{"compound": "Ga1 Pd2 Sr1 Zn1", "space_group": "I-4m2", "method": "rVV10", "mean atomic volume [Å³ per atom]": 21.1}
{"compound": "Ca1 Cd1 Cl2 O2 Pb1", "space_group": "Cm", "method": "r2SCAN meta-GGA", "mean atomic volume [Å³ per atom]": 20.8}
{"compound": "ordered Mg0.75Cd0.25O", "space_group": "P3m1", "method": "r2SCAN meta-GGA", "mean atomic volume [Å³ per atom]": 12.9}
{"compound": "Al1 Ca1 Ga3", "space_group": "I4mm", "system": "pressurized to 8 GPa", "method": "r²SCAN+D4", "mean atomic volume [Å³ per atom]": 18.0}
{"compound": "C1 Hf1 Nb1", "space_group": "P3m1", "method": "DFT-LDA", "mean atomic volume [Å³ per atom]": 14.4}
{"compound": "As2 La6 S1 Se3", "space_group": "C2", "method": "PET-OMat-S (machine-learned potential)", "mean atomic volume [Å³ per atom]": 28.4}
{"compound": "K2NiF4-type rubidium tetrafluorozincate", "method": "DFT (PBEsol)", "mean atomic volume [Å³ per atom]": 16.6}
{"compound": "Pb3 Se2 Te1", "space_group": "P-3m1", "method": "TM", "mean atomic volume [Å³ per atom]": 30.4}
{"compound": "Au1 Ba1 In3", "space_group": "I4mm", "method": "r2SCAN meta-GGA", "mean atomic volume [Å³ per atom]": 27.9}
{"compound": "KNa2POS3", "space_group": "Cm", "system": "at 1.5 GPa", "method": "r2SCAN meta-GGA", "mean atomic volume [Å³ per atom]": 20.7}
{"compound": "Ge1 Nb1 Ru2", "space_group": "Fm-3m", "method": "TM", "mean atomic volume [Å³ per atom]": 14.6}
{"compound": "PtPbSeTe", "space_group": "Amm2", "method": "rev-vdW-DF2", "mean atomic volume [Å³ per atom]": 25.7}
{"compound": "magnesium aluminate (MgAl2O4)", "space_group": "R3m", "method": "rigid-ion Morse (force field)", "mean atomic volume [Å³ per atom]": 9.3, "observed": "MgAl2O4 (Fd-3m): volume = 9.42 Å³/atom (diffraction)"}
{"compound": "In2Ga3Sb2As3", "space_group": "Imm2", "method": "optPBE-vdW", "mean atomic volume [Å³ per atom]": 29.0}
{"compound": "O6 Sn1 Ti2", "space_group": "Ima2", "method": "DFT (PBEsol)", "remark": "doubtful: two programs disagree under PBEsol", "mean atomic volume [Å³ per atom]": 19.5}
{"compound": "As1 Bi3 Cd4 K2 Na2", "space_group": "I4mm", "method": "DFT (PBEsol)", "mean atomic volume [Å³ per atom]": 29.5}